Compound & Symmetry & Case & Method & Result & experimental value \\
\hline
L12 Fe3Pt & Pm-3m & Mn substituting for Fe, 16.7% Mn & PBE & electronic density of states near the Fermi level (within about 0.4 eV) 1.190 states/eV per atom; spin polarization ratio near the Fermi energy -24.84 %; total magnetic moment per cell 16.68 μ_B; maximum spin magnetic moment on a single atom 2.922 μ_B & - \\
orthorhombic CNTi$_2$ & Imm2, #44 & O$_\text{N}$ defect, 25% O & PBE & electronic density of states near the Fermi level (within about 0.4 eV) 0.634 states/eV per atom & - \\
rhombohedral FeAl (iron monoaluminide) & R$\bar{3}$m, #166 & - & PBEsol & electronic density of states near the Fermi level (within about 0.4 eV) 1.066 states/eV per atom; spin polarization ratio near the Fermi energy -62.55 %; maximum spin magnetic moment on a single atom 0.721 μ_B; ħω_p (directional average) 5.917 eV; in-plane Drude plasma frequency 5.919 eV; Drude ħω_p (c-axis component) 5.913 eV & FeAl (Pm-3m): ordered moment = 0 μB (for Fe) \\
tetragonal Ag$_3$In$_2$Sn & P4/mmm, #123 & Li$_\text{Ag}$ defect (next to 4 Ag and 8 In), 16.7% Li & LDA & electronic density of states near the Fermi level (within about 0.4 eV) 0.329 states/eV per atom & - \\